Computed values

With DFT (r2SCAN), we obtain for Sc2GaN3 (space group Immm) (+1.2% biaxial strain in the (001) plane) an a-axis length of 3.163 Å, a lattice parameter b of 4.546 Å, a c lattice constant of 9.228 Å, a density ρ of 5.047 g/cc, a mean NN distance of 2.185 Å and a smallest first-neighbour distance of gallium of 2.170 Å.

Calculations on PbHgAg₂S₂Se₂ (space group Fmm2) with DFT-PBEsol yield a bulk modulus B_0 of 55 GPa.

Calculations on defect chalcopyrite zinc aluminum selenide with DFT (LDA) yield a volume of 22.7 Å3/atom. When it is measured, the volume is 23.58 Å³/atom (diffraction).

With M06-HF, we obtain for NbTe₂Br₂ (space group P1̄) (under biaxial strain of +1.5% in the (001) plane) a theoretical lowest direct band-gap energy E_dir of 6.019 eV.

Calculations on Al₃Cu₂Ru (space group P3̄m1) with PET-MAD-S 1.6 (machine-learned potential) yield a bulk modulus B_0 of 144 GPa.

With PET-OMat-S (machine-learned potential), we obtain for MgBaSbH (space group P3m1) a bulk modulus B_0 of 32 GPa.

With HSE06+D3(BJ), we obtain for Sc₄O₄I₃Br (space group Cm) (remark: doubtful: the cell and its end members may not have kept one structure) an enthalpy of mixing ΔH_mix from the C2/m end members ScOI and ScOBr of -6.367 meV per atom.

With MS-B86bl, we obtain for ZrY₂N₃ (space group P3̄m1) an average DOS within approximately ±0.2 eV of the Fermi level of 0.185 states/eV per atom.

With PBEsol+D3(BJ), we obtain for CsKBe2Br6 (space group Cm) (-1.5% biaxial strain in the (100) plane) a strain energy of 2.217 meV per atom and a mean in-plane stress σ_∥ (positive = tensile) of -0.861 GPa.

Calculations on rubidium hexafluorotantalate(V) (RbTaF₆) (space group Fm3̄m) with vdW-DF-C09 yield a second-order elastic constant C11 of 56.77 GPa, a second-order elastic constant C12 of 0.70 GPa and a second-order elastic constant C44 of -2.33 GPa.

Calculations on wurtzite GaN (space group P63mc) (+1.2% uniaxial strain along [11-20]) with evGW0@r2SCAN (remark: doubtful: the result may have an error that comes from the set-up or the analysis) yield a theoretical energy gap of 3.31 eV. When unstrained GaN (hexagonal, P63mc) is measured, the band gap is 3.4 eV.

With DFT-PBEsol, we obtain for SnCaNa₂Cl₆ (space group R3) a hole effective mass (harmonic mean over directions) of 3.080 m₀, a Hill shear modulus of 8.87 GPa, a Young's modulus (Voigt–Reuss–Hill average) of 23.85 GPa, a second-order elastic constant C11 of 37.07 GPa and a second-order elastic constant C12 of 21.13 GPa.

Calculations on Zr2InAl (space group P4/mmm) (-1% biaxial strain in the (100) plane) with hybrid DFT (HSE06) yield an average DOS within approximately ±0.2 eV of the Fermi level of 0.507 states/eV per atom, a ⟨v_F⟩ of 5.122 10⁵ m/s, a strain energy of 2.932 meV per atom and a mean in-plane stress σ_∥ (positive = tensile) of -1.994 GPa.

Calculations on MnCdP (space group P4/nmm) with SOGGA yield a magnetic moment per atom of 0.13 μB per atom.

With PET-MAD-S 1.6 (machine-learned potential), we obtain for Ti3MoIr2 (space group Cmmm) a heat of formation of -0.82 eV/atom.

Calculations on AlIn₅As₂Sb₄ (space group P3m1) (biaxially strained by +2% in the (0001) plane, cell otherwise fixed) with DFT (r2SCAN) yield a strain energy of 8.835 meV per atom and a mean in-plane stress σ_∥ (positive = tensile) of 2.115 GPa.

With SevenNet-0+D3(BJ) (machine-learned potential), we obtain for Al₃In₂N₅ (space group R3m) (under biaxial strain of +2% in the (0001) plane) a volume of 12.9 Å3/atom.

Calculations on Li₃Ni (space group P4/mmm) with WC+SOC yield a theoretical energy gap of 0.00 eV.

Calculations on Li2TlPO4 (space group I-42m) with HSE06+BSE yield an E_B of the lowest-lying direct exciton of 0.698 eV, a lowest bright exciton energy of 3.868 eV and a BSE refractive index at 589 nm of 2.090.

With AM05, we obtain for FeGa₂AsS₃ (space group Cm) (remark: not the ground state) an average DOS within approximately ±0.2 eV of the Fermi level of 0.586 states/eV per atom, a spin polarisation near the Fermi level of -36.06 % and a largest atomic spin magnetic moment of 3.333 μB.

With DFT-PBEsol, we obtain for SnPbLa₂O₆ (space group R3̄) a hole effective mass (harmonic mean over directions) of 1.726 m₀, a Hill shear modulus of 41.17 GPa, a Young's modulus (Voigt–Reuss–Hill average) of 107.7 GPa, a second-order elastic constant C11 of 199.9 GPa and a second-order elastic constant C12 of 104.9 GPa.

Calculations on BaTiN2 (space group I-42d) with DFT-PBEsol yield a static relative permittivity of 21.7.

Calculations on Sn₂ZrSSe₅ (space group P3m1) with rVV10 (remark: doubtful: the gap is so narrow that the bands may be inverted) yield a m_e* of 0.44 m₀.

Calculations on Li2CaMgBr4Cl2 (space group P1) (+2% uniaxial strain along [010]) with DFT-PBEsol (remark: without LO-TO splitting) yield an ω_max(Γ) of 291 cm^-1.

Calculations on CaMgGe (space group P4/nmm) with PET-OMat-S (machine-learned potential) yield a min. optical phonon freq. at Γ (imag. as negative) of 99.39 cm^-1.

Calculations on Zn₃Mg₂Se₅ (space group I4/mmm) with hybrid DFT (HSE06) (remark: doubtful) yield a theoretical energy gap of 0.53 eV.

With GFN1-xTB (tight binding), we obtain for InGaP2 (space group P3m1) (-2.25% uniaxial strain along [1-100]) a strain energy of 3.489 meV per atom and a uniaxial stress (+ tensile, − compressive) of -2.061 GPa.

Calculations on In₃AuBa (space group I4mm) (under biaxial strain of -1% in the (110) plane) with PBEsol+D3(BJ) yield an average DOS within approximately ±0.2 eV of the Fermi level of 0.409 states/eV per atom.

Calculations on CuPt₂ (space group C2/c) with HSE12 yield an average DOS within approximately ±0.2 eV of the Fermi level of 0.606 states/eV per atom.

With WC, we obtain for Tl₄SbBi₃ (space group P4̄3m) an average DOS within approximately ±0.2 eV of the Fermi level of 0.201 states/eV per atom.

Calculations on Sr3Ca3As4P2 (space group P-62m) with HISS+SOC yield a hole effective mass (harmonic mean over directions) of 0.504 m₀ and an enthalpy of mixing ΔH_mix from the P6̄2m end members Ca₃As₂P and Sr₃As₂P of 9.714 meV per atom.

Calculations on potassium lanthanum sulfide (KLaS₂) (space group R3̄m) (uniaxial [11̄00] strain of -3%) with SOGGA yield a strain energy of 5.397 meV per atom and a uniaxial stress (+ tensile, − compressive) of -1.973 GPa.